First-principles data

With PBEsol, we obtain for Pb3Si (No. 115) a cell volume per atom of 35.1 Å3/atom. Experimentally, LaAs (Fm-3m) has a volume of 28.72 Å³/atom (diffraction). Calculations on NaCl-type lanthanum monoarsenide with PBE yield a cell volume per atom of 29.7 Å3/atom. Calculations on double perovskite caesium silver indium bromide with PBEsol+D3(BJ) yield a cell volume per atom of 31.2 Å3/atom. With PBE+D3, we obtain for anti-K2NiF4-type Sr4P2O (+3% isotropic strain within the (001) plane) a cell volume per atom of 27.7 Å3/atom. Calculations on ordered W0.5Mo0.5N (No. 156) (-4.5% isotropic strain within the (0001) plane) with PBE yield a cell volume per atom of 9.6 Å3/atom. Calculations on PbBi (No. 12) (uniaxially strained by +1% along [100]) with PET-OMAD-S (machine-learned potential) (remark: doubtful: it relaxed to a cell whose proportions differ from the given one's by over 8%) yield a cell volume per atom of 33.0 Å3/atom. Calculations on ZrTi2 (P6/mmm) (+0.5% biaxial strain in the (0001) plane) with SevenNet-0 (machine-learned potential) yield a cell volume per atom of 19.5 Å3/atom. With PET-OMAD-S (machine-learned potential), we obtain for ordered Cd0.25Hg0.75S0.5Se0.5 (No. 156) a cell volume per atom of 26.9 Å3/atom. With PET-OMat-S (machine-learned potential), we obtain for ordered Sn0.2Ge0.8S0.4Se0.6 (No. 160) (+1% isotropic strain within the (10-10) plane) a cell volume per atom of 24.0 Å3/atom. With GFN1-xTB (tight binding), we obtain for ordered Sn0.25Ge0.5Si0.25 (No. 8) (uniaxially strained by -3% along [100]) a cell volume per atom of 25.2 Å3/atom. Experimentally, unstrained LaNi2 (Fd-3m) has a volume of 15.86 Å³/atom (diffraction). Calculations on C15 LaNi2 (+1.5% isotropic strain within the (111) plane) with PBEsol yield a cell volume per atom of 16.0 Å3/atom. With PBE, we obtain for ScYAl2O6 (No. 164) a cell volume per atom of 11.3 Å3/atom. With PET-OMAD-S (machine-learned potential), we obtain for Hf2Zr3Se10 (C2/m) (-0.75% uniaxial strain along [010]) a cell volume per atom of 21.1 Å3/atom. With PBEsol, we obtain for CsRbGeBr3I3 (No. 5) a cell volume per atom of 36.6 Å3/atom. With vdW-DF, we obtain for CuSn4 (Ccce) a cell volume per atom of 27.2 Å3/atom. With PET-MAD-S 1.6 (machine-learned potential), we obtain for Hf3NbC2N2 (No. 8) (uniaxially strained by -1.5% along [001]) a cell volume per atom of 11.7 Å3/atom. Calculations on CaPt5 (No. 191) with PBEsol yield a cell volume per atom of 17.8 Å3/atom. With MACE-MPA-0+D3(BJ) (machine-learned potential), we obtain for Ba3ZrTi2O9 (No. 99) (uniaxially strained by +0.5% along [001]) a cell volume per atom of 13.7 Å3/atom. With PET-OMAD-S (machine-learned potential), we obtain for GaAl5P6 (No. 156) a cell volume per atom of 20.4 Å3/atom. With PBEsol, we obtain for Sr2ZrTiO6 (P4/mcc) (+2% biaxial strain in the (001) plane) a cell volume per atom of 13.2 Å3/atom. Calculations on Y2Ni3AsCl (No. 160) with MACE-MPA-0 (machine-learned potential) yield a cell volume per atom of 18.0 Å3/atom. With PBE+U, we obtain for AgMnMo2O8 (P2/c) a cell volume per atom of 12.4 Å3/atom. Calculations on SiGe15 (P3m1) (+2% biaxial strain in the (0001) plane) with GFN1-xTB (tight binding) yield a cell volume per atom of 24.9 Å3/atom. Calculations on CdZn9 (Amm2) (-1.5% biaxial strain in the (001) plane) with PBEsol yield a cell volume per atom of 14.7 Å3/atom. With CHGNet 0.3.0 (machine-learned potential), we obtain for Ca2NiMoSb4 (P-4m2) (at 6 GPa) a cell volume per atom of 22.0 Å3/atom. Measurements on HfSiO4 (I41/amd) find a volume of 10.73 Å³/atom (diffraction). Calculations on hafnium(IV) silicate (HfSiO4) (No. 216) with MACE-MPA-0 (machine-learned potential) yield a cell volume per atom of 23.4 Å3/atom. With PBE, we obtain for In4Al2P3Sb3 (No. 8) a cell volume per atom of 28.9 Å3/atom. With MACE-MPA-0 (machine-learned potential), we obtain for ordered Zr0.25Ti0.75N (No. 221) (uniaxially strained by -1% along [001]) a cell volume per atom of 10.3 Å3/atom. With r2SCAN, we obtain for ordered CdS0.5Se0.5 (No. 156) (at a pressure of 0.5 GPa) a cell volume per atom of 26.9 Å3/atom. Measurements on ZnS (F-43m) find a volume of 19.84 Å³/atom (diffraction). Calculations on zinc-blende ZnS (F-43m) with PBEsol yield a cell volume per atom of 19.2 Å3/atom. Experiment gives BAs (F-43m) a volume of 13.63 Å³/atom (diffraction). Calculations on cubic boron monoarsenide with GFN1-xTB (tight binding) yield a cell volume per atom of 13.1 Å3/atom. Calculations on GeScSb3S7 (No. 156) (uniaxially strained by -3% along [0001]) with LDA yield a cell volume per atom of 21.2 Å3/atom.